Compound	Symmetry	Theory	Modulus of elasticity in shear [GPa]	Modulus of elasticity [GPa]	observed
Pb4O2(SO4)(OH)2	P-1	r2SCAN+rVV10	10	28	-
Mg2Sc2Zr6C3N7	Cmmm	r2SCAN	172	411	-
calcium manganese phosphide (CaMn2P2)	P-3m1	r2SCAN	47	113	-
Ca-Y-Al compound CaYAl	P63/mmc	r2SCAN	34	82	-
yttrium indium selenide (YInSe2)	R-3m	r2SCAN	24	60	-
hafnium iridium silicide (Hf3Ir4Si4)	Immm	LDA	112	290	-
zirconium tantalum carbide (ZrTa2C)	Cmmm	r2SCAN	57	156	-
LuRhO3 perovskite	-	r2SCAN	77	206	-
CuGaGeSiP4	I-4	r2SCAN+rVV10	62	155	-
Cs2SiF6	Fm-3m	r2SCAN+rVV10	8	21	-
barium silver oxide (Ba3Ag2O5)	Immm	r2SCAN	43	111	-
sodium copper tin oxide (NaCu3Sn2O6)	C2/m	r2SCAN	43	115	-
Cr3Sb5O16	C2/c	r2SCAN+U	101	257	-
Zr3CN2	P63/mmc	r2SCAN	177	430	-
gallium aluminum nitride (GaAl2N3)	Cmc21	r2SCAN	126	314	-
fluorite-type CoF2	-	r2SCAN+U	50	133	CoF2 (P42/mnm): shear modulus 39.2 GPa (single crystal, Voigt-Reuss-Hill average of measured single-crystal constants)